crystal & symmetry & system & observed & functional & result \\
\hline
Tl2InGaTe4 & I-42m & - & - & r²SCAN+rVV10 & atomic volume 31.9 Å³ per atom \\
c-sodium tetrathioantimonate & - & - & Na3SbS4 (P-421c): volume = 23.39 Å³/atom (diffraction) & PBE & atomic volume 23.9 Å³ per atom \\
orthorhombic Ce3B2N4 & Immm & - & volume = 13.40 Å³/atom (diffraction) & r²SCAN & atomic volume 13.0 Å³ per atom \\
orthorhombic LuGa2 & Imma & - & - & r²SCAN & volumetric mass density 9.15 g/cm3; signed distance to the hull of all other phases (positive above) 8 meV per atom; atomisation energy per atom 3.96 eV per atom; electronic DOS g(E_F) 0.42 per eV per atom \\
cubic NiTcF6 & Pn-3 & - & - & r²SCAN+U & energy of antiparallel relative to parallel spins with identical cell and atomic positions -11.8 meV per magnetic atom; change in ferromagnetic stabilization energy per 1% increase in volume 2.01 meV per magnetic atom; volume change on going from antiparallel to parallel spin order 1.44 %; ratio of magnetic moment magnitudes, parallel to antiparallel spin order 1.02; absolute change in the FM–AFM energy difference for a 1% volume increase 2.01 meV per magnetic atom; absolute volumetric strain at which the two magnetic states would have equal energy 4.6 % \\
monoclinic SrSeO3 (strontium selenite) & P2_1/c & - & SrSeO3 (phase not stated): formation enthalpy = -250.4 kcal/mol (298 K) & PBE & E_form -1.83 eV per atom \\
triclinic Tl3MnFeTe4 & P1 & - & - & r²SCAN & magnetization M 0.00 μB per atom \\
L10 Ni2FeGa & I4/mmm & double counting: fixed, kelvin: 600 & - & PBEsol+DMFT at 600 K with a fixed double counting & magnetic-ion share of the DMFT DOS at the gap edge where that share is smaller (0 if gapless or if a wide band sets the gap) 0.0 % \\